Calculated properties

LiY2Ni2 (P4/mbm, no. 127) by r²SCAN+rVV10 -> average volume per atom 19.6 Å^3/atom
(As4S4)(NH3)2 (C2, no. 5) by r²SCAN+D4 -> average volume per atom 18.6 Å^3/atom
NaLiTe (Pnma) by r²SCAN+rVV10 -> average volume per atom 24.1 Å^3/atom [measured: volume 25.07 Å³/atom (diffraction)]
cesium europium bromide (CsEuBr3) (Pnma, no. 62) by r²SCAN+rVV10 -> average volume per atom 39.1 Å^3/atom [measured: volume 40.32 Å³/atom (299 K, diffraction)]